HSE gives Ag4Ru in R-3m an average DOS within approximately ±0.2 eV of the Fermi level of 0.345 states/eV per atom, a spin polarization near the Fermi level of -16.23 % and a largest local spin magnetic moment μ_spin of 1.504 Bohr magnetons. r²SCAN gives monoclinic tungsten diphosphide ([100], [010] shear strain component = +1.8%) an average DOS within approximately ±0.2 eV of the Fermi level of 0.268 states/eV per atom, an isotropically averaged Drude plasma energy of 2.888 eV, a ρ0λ averaged over transport directions of 27.44 10⁻¹⁶ Ω m², an E(ε) − E(0) of 1.810 meV per atom and a shear component of the stress tensor of 2.192 GPa. LDA gives PtTa in P4/nmm an average DOS within approximately ±0.2 eV of the Fermi level of 0.472 states/eV per atom, a mean Fermi velocity ⟨vF⟩ of 5.547 10⁵ m/s, a modulus of rigidity (Hill average) of 89.98 GPa, an E_VRH of 242.8 GPa, a single-crystal elastic constant C11 of 327.1 GPa and a single-crystal elastic constant C12 of 278.6 GPa. SOGGA gives AgRb3Te in P63/m (at the lattice parameters of Cs3AgTe) (remark: doubtful) an average DOS within approximately ±0.2 eV of the Fermi level of 0.423 states/eV per atom. TM gives Zr2NbSiC4 in P3m1 an average DOS within approximately ±0.2 eV of the Fermi level of 0.403 states/eV per atom. TM gives ZrTiAg in I4mm (+1% uniaxial strain along [100]) an average DOS within approximately ±0.2 eV of the Fermi level of 0.622 states/eV per atom, a mean Fermi velocity ⟨vF⟩ of 3.371 10⁵ m/s, an E(ε) − E(0) of 0.472 meV per atom and an axial stress under uniaxial loading (tensile positive) of 1.057 GPa. GGA-PBEsol gives Cu3Ti2 in C2/m an average DOS within approximately ±0.2 eV of the Fermi level of 0.751 states/eV per atom, a modulus of rigidity (Hill average) of 47.94 GPa, an E_VRH of 129.7 GPa, an isotropically averaged Drude plasma energy of 3.131 eV, a ρ0λ averaged over transport directions of 14.30 10⁻¹⁶ Ω m² and a ν (Hill average) of 0.352. GGA-PBEsol predicts that NiAs-type titanium monoselenide has an average DOS within approximately ±0.2 eV of the Fermi level of 0.560 states/eV per atom and a mean Fermi velocity ⟨vF⟩ of 2.485 10⁵ m/s. GGA-PBEsol predicts that Cr6N in P-31m has an average DOS within approximately ±0.2 eV of the Fermi level of 1.131 states/eV per atom. HSE predicts that ZnLaAg2 in R-3m has an average DOS within approximately ±0.2 eV of the Fermi level of 0.643 states/eV per atom, a mean Fermi velocity ⟨vF⟩ of 6.060 10⁵ m/s, a modulus of rigidity (Hill average) of 23.21 GPa, an E_VRH of 61.78 GPa, a single-crystal elastic constant C11 of 104.4 GPa and a single-crystal elastic constant C12 of 54.13 GPa. GGA-PBEsol gives cubic tantalum carbide (uniaxially strained by +4.5% along [110], zero transverse strain) an average DOS within approximately ±0.2 eV of the Fermi level of 0.325 states/eV per atom, a mean Fermi velocity ⟨vF⟩ of 9.165 10⁵ m/s, an isotropically averaged Drude plasma energy of 8.029 eV, a ρ0λ averaged over transport directions of 7.171 10⁻¹⁶ Ω m², an E(ε) − E(0) of 38.46 meV per atom and an axial stress under uniaxial loading (tensile positive) of 24.13 GPa. As measured, unstrained TaC (Fm-3m) has a plasma energy of 7.9 eV (fit to optical phase data). HISS gives La2PdCuGe2 in P-6m2 (+1.6% uniaxial strain along [1-100]) an average DOS within approximately ±0.2 eV of the Fermi level of 0.330 states/eV per atom, an E(ε) − E(0) of 1.896 meV per atom and an axial stress under uniaxial loading (tensile positive) of 1.775 GPa.